Calculated properties

PBE gives intermetallic AuPd$_2$In [No. 164] a calculated band-gap energy of 0.00 eV.
LDA predicts that 3C-carborundum [No. 216] has an average electron effective mass of 0.28 m0. In experiments on SiC (F-43m), the electron mass is 0.31 m_e (zincblende).
PET-OMAD-S (machine-learned potential) gives calcium zinc nitride (Ca$_2$ZnN$_2$) [No. 139] a V/N of 15.6 Å³ per atom. As measured, it has a volume of 16.26 Å³/atom (diffraction).
PBEsol predicts that K$_4$Br$_3$F [No. 221] has a bulk modulus of 17 GPa.
PBEsol gives scandium indium nitride (ScInN$_2$) [No. 123] (at p = 6 GPa) (remark: doubtful) an average electron effective mass of 0.31 m0.
PBEsol gives Al$_2$PN [No. 160] a bulk modulus of 112 GPa.
PBEsol predicts that gray tin (elemental tin) (-1% equibiaxial strain in (001)) has an isotropic aggregate V$_P$ of 3.602 km s⁻¹, an aggregate shear-wave velocity V$_S$ of 1.971 km s⁻¹ and a Debye temperature from elastic constants of 201.2 K. When unstrained Sn (I41/amd) is measured, the longitudinal speed of sound is 3380 m/s (293 K) and the transverse speed of sound is 1.67 km/s (298 K). When unstrained Sn (gray, Fd-3m) is measured, the Debye temperature is 210 K (calorimetric, low-temperature limit).
PBEsol predicts that strontium mercury nitride (Sr$_2$HgN$_2$) [No. 139] has a C33 of 194.4 GPa, a C44 of 25.26 GPa, a VRH Poisson's ratio of 0.265, an isotropic aggregate V$_P$ of 4.221 km s⁻¹, an aggregate shear-wave velocity V$_S$ of 2.386 km s⁻¹ and a Debye temperature from elastic constants of 292.4 K.
EAM (force field) predicts that Mo3Ti [Pm-3n] has a Hill-averaged shear modulus G$_H$ of 110.3 GPa, a Young's modulus E in the Hill approximation of 284.7 GPa, a C11 of 417.9 GPa, a C12 of 131.7 GPa, a C44 of 92.53 GPa and a VRH Poisson's ratio of 0.291.
PBEsol gives nickel tin oxide (Ni$_3$Sn$_2$O$_2$) [No. 166] a V/N of 14.3 Å³ per atom.
PBE predicts that intermetallic LiMgPdSn [No. 216] has a calculated band-gap energy of 0.00 eV.
rigid-ion Morse (force field) predicts that magnesium zinc oxide (MgZnO$_2$) [No. 166] (+3% equibiaxial strain in (0001)) has an energy relative to the unstrained structure of 17.83 meV per atom and an average of the two in-plane principal stresses (tension taken as positive) of 9.744 GPa.
GW (G0W0 from PBE) gives scandium aluminum nitride (ScAlN$_2$) [No. 115] a calculated band-gap energy of 3.15 eV.
PBEsol predicts that calcite-type magnesium carbonate has a softest optical mode frequency at q = 0 (negative if unstable) of 213.2 cm^-1, a lattice thermal conductivity (κ$_{xx}$ + κ$_{yy}$ + κ$_{zz}$)/3 at 300 K of 15.83 W/(m K), a phonon thermal conductivity κ$_{ph}$ in the plane normal to c at 300 K of 15.94 W/(m K), a κ$_L$ along the c axis at 300 K of 15.61 W/(m K) and an average lattice thermal conductivity of the isotopically pure crystal at 300 K of 16.17 W/(m K). Measurements on MgCO3 (R-3c) find a thermal conductivity of 5.83 W/(m K) (magnesite, polycrystal, 298 K) and a thermal conductivity of 5.84 W/(m K) (magnesite, 293 K).
PBEsol gives perovskite caesium cadmium fluoride (+1% equibiaxial strain in (001)) (remark: without LO-TO splitting) an ω$_{max}$(Γ) of 389 cm^-1.
PBE predicts that delta′-NbN [P63/mmc] has a V/N of 10.9 Å³ per atom. In the lab, NbN (P63/mmc) shows a volume of 10.55 Å³/atom (diffraction).
PBEsol gives gamma''-NbNi3 [I4/mmm] an a of 3.589 Å, a unit-cell edge length c of 7.389 Å, a theoretical density of 9.383 g/cm³ and a mean nearest-neighbour (NN) spacing of 2.538 Å. As measured, it has a = 3.624, c = 7.406 Å (γ'' (body-centred tetragonal)).
PET-OMAD-S (machine-learned potential) predicts that BPS4 [I-4] has a softest optical mode frequency at q = 0 (negative if unstable) of 120.1 cm^-1, a lattice thermal conductivity (κ$_{xx}$ + κ$_{yy}$ + κ$_{zz}$)/3 at 300 K of 15.43 W/(m K), a phonon thermal conductivity κ$_{ph}$ in the plane normal to c at 300 K of 14.62 W/(m K), a κ$_L$ along the c axis at 300 K of 17.03 W/(m K) and an average lattice thermal conductivity of the isotopically pure crystal at 300 K of 15.66 W/(m K).
r2SCAN predicts that LiNbO2 [P63/mmc] (at 8 GPa) has an average electron effective mass of 1.50 m0.
PBEsol gives cadmium aluminum gallium sulfide (CdAlGaS$_4$) [No. 82] a theoretical density of 3.625 g/cm³, an a of 5.528 Å and an avg. distance from Al to its 4 NNs of 2.263 Å.
PBEsol predicts that intermetallic HfRhCoAl [No. 99] (same cell size and shape as TiRhCoAl) has a calculated band-gap energy of 0.00 eV.
PBEsol on HSE06 bands + spin-orbit coupling gives rocksalt calcium monosulfide (+1.5% equibiaxial strain in (001)) an isotropically averaged electron mobility μ$_e$ at 300 K of 70.09 cm2/V·s, a mean mobility of electrons parallel to the strained plane at T = 300 K of 72.72 cm2/V·s and a μ$_e$ at 300 K (⊥ strained plane) of 64.84 cm2/V·s.
PBEsol+D3 predicts that niningerite (magnesium monosulfide) has a hole conductivity effective mass (directional harmonic mean) of 0.485 m0.
PBEsol gives anatase titanium(IV) oxide [No. 141] a bulk modulus of 190 GPa. When it is measured, the bulk modulus is 179 GPa (anatase, single crystal, 298 K, high-pressure single-crystal X-ray diffraction).
RPBE predicts that intermetallic TaRhAl$_2$ [No. 123] (same cell size and shape as TaRhCo$_2$) has a DOS near E$_F$ (about ±0.2 eV) of 0.468 states/eV per atom and a mean magnitude of the group velocity on the Fermi surface of 5.393 10⁵ m/s.
LDA predicts that PbF2 [Fm-3m] has a V/N of 16.3 Å³ per atom. As measured, it has a volume of 17.46 Å³/atom (diffraction).
SCAN gives zinc-blende CdSe [F-43m] a hole conductivity effective mass (directional harmonic mean) of 0.210 m0. Experimentally, CdSe (P63mc) has a hole mass of 0.6 m_e.
revTPSS predicts that hcp Mg [P63/mmc] has a calculated band-gap energy of 0.00 eV. In the lab, it shows a band gap of 0 eV (a metal, no gap).
PBE predicts that hcp elemental cadmium [No. 194] (uniaxial [0001] strain of +1.6%) has a DOS near E$_F$ (about ±0.2 eV) of 0.247 states/eV per atom, a mean magnitude of the group velocity on the Fermi surface of 13.50 10⁵ m/s, an intraband plasma frequency ω$_p$ (isotropic average) of 7.742 eV, an in-plane Drude plasma frequency of 7.705 eV, a bare c-axis plasma frequency ω$_p$,c of 7.816 eV and an orientation-averaged ρλ product of 12.28 10⁻¹⁶ Ω m².
PBEsol gives AlBNP [No. 160] a C33 of 396.1 GPa, a C44 of 81.70 GPa, a VRH Poisson's ratio of 0.223, an isotropic aggregate V$_P$ of 10.43 km s⁻¹, an aggregate shear-wave velocity V$_S$ of 6.226 km s⁻¹ and a Debye temperature from elastic constants of 910.4 K.
WC predicts that A-type lanthanum sesquioxide (remark: doubtful) has a hole conductivity effective mass (directional harmonic mean) of 1.880 m0.
PBEsol gives L12 PtCu$_3$ (at p = 3 GPa) a Hill-averaged shear modulus G$_H$ of 65.60 GPa, a Young's modulus E in the Hill approximation of 178.4 GPa, a C11 of 260.0 GPa, a C12 of 187.5 GPa, a C44 of 97.55 GPa and a VRH Poisson's ratio of 0.360.